First-principles data

| Formula | Symmetry | Theory | Result | measured |
|---|---|---|---|---|
| Pb$_2$ZrTiO$_6$ | #8 | r²SCAN | optical dielectric constant 5.79; ionic contribution to the dielectric constant 83.2; real part of the refractive index 2.41; birefringence δ 0.137; sub-bandgap reflectance 0.170; high-frequency polarizability α$_∞$ 20.3 Å³ per formula unit | PbZr0.5Ti0.5O3 (alloy, P4mm): refractive index = 2.54 (film, ellipsometry at 633 nm); PbZr0.5Ti0.5O3 (perovskite, P4mm): electronic permittivity = 5.64 (film, spectroscopic ellipsometry) |
| Ba$_5$P$_2$O$_2$ | #46 | r²SCAN and r²SCAN+rVV10 | optical dielectric constant 6.26; ionic contribution to the dielectric constant 13.8; real part of the refractive index 2.50; birefringence δ 0.079; sub-bandgap reflectance 0.184; high-frequency polarizability α$_∞$ 42.0 Å³ per formula unit | - |
| Sr(BF$_4$)$_2$ | #164 | r²SCAN and r²SCAN+rVV10 | optical dielectric constant 1.90; ionic contribution to the dielectric constant 2.56; real part of the refractive index 1.38; birefringence δ 0.013; sub-bandgap reflectance 0.025; high-frequency polarizability α$_∞$ 7.53 Å³ per formula unit | - |
| PrP$_3$O$_9$·3H$_2$O | #174 | HSE06 | optical dielectric constant 2.46; real part of the refractive index 1.57; birefringence δ 0.049; sub-bandgap reflectance 0.049; high-frequency polarizability α$_∞$ 18.5 Å³ per formula unit | - |
| BiMgO$_3$ | #146 | r²SCAN | optical dielectric constant 5.08; ionic contribution to the dielectric constant 15.8; real part of the refractive index 2.25; birefringence δ 0.128; sub-bandgap reflectance 0.149; high-frequency polarizability α$_∞$ 8.67 Å³ per formula unit | - |
| inverse weberite MnGaF$_5$·2H$_2$O | - | HSE06 | optical dielectric constant 2.10; real part of the refractive index 1.45; birefringence δ 0.032; sub-bandgap reflectance 0.034; high-frequency polarizability α$_∞$ 8.58 Å³ per formula unit | - |
| CuFeO(PO$_4$) | #62 | r²SCAN+U and HSE06 | optical dielectric constant 3.93; ionic contribution to the dielectric constant 6.75; real part of the refractive index 1.98; birefringence δ 0.098; sub-bandgap reflectance 0.108; high-frequency polarizability α$_∞$ 10.2 Å³ per formula unit | - |
| BiO(IO$_3$) | #29 | HSE06 | optical dielectric constant 5.01; real part of the refractive index 2.24; birefringence δ 0.112; sub-bandgap reflectance 0.146; high-frequency polarizability α$_∞$ 12.0 Å³ per formula unit | - |